{"compound": "Al2 As5 Ga4 P1", "space_group": "P3m1, No. 156", "method": "MACE-MPA-0 (machine-learned potential)", "volume [Å³/atom]": 23}
{"compound": "cobalt hafnium zirconium silicide Co4HfZrSi4", "space_group": "C2/m, No. 12", "system": "-1% strain applied along the [100] axis", "method": "GGA-PBEsol", "volume [Å³/atom]": 13}
{"compound": "cobalt niobium oxide CoNbO4", "space_group": "Cmmm, No. 65", "system": "under 15 GPa", "method": "WC", "volume [Å³/atom]": 10, "measured": "CoNbO4 (C2/m) at ambient pressure: volume 11.76 Å³/atom (diffraction)"}
{"compound": "C1 Ge1", "space_group": "P63/mmc, No. 194", "system": "under 1 GPa", "method": "MACE-MPA-0+D3(BJ) (machine-learned potential)", "volume [Å³/atom]": 15}
{"compound": "tantalum niobium vanadium oxide Ta2NbVO10", "space_group": "Amm2, No. 38", "method": "PET-MAD-S 1.6 (machine-learned potential)", "volume [Å³/atom]": 16}
{"compound": "barium gold indium arsenide BaAuInAs2", "space_group": "P3m1, No. 156", "system": "+3% strain applied along the [0001] axis", "method": "GGA-PBEsol", "volume [Å³/atom]": 28}
{"compound": "scandium indium aluminum nitride Sc2InAl3N6", "space_group": "Amm2, No. 38", "method": "GGA-PBE", "volume [Å³/atom]": 10}
{"compound": "As2 K2 S6 Sn1", "space_group": "P-3, No. 147", "system": "-1.5% strain applied along the [11-20] axis", "method": "GGA-PBEsol", "volume [Å³/atom]": 25, "measured": "unstrained As2 K2 S6 Sn1 (P-3): volume 25.59 Å³/atom (293 K, diffraction)"}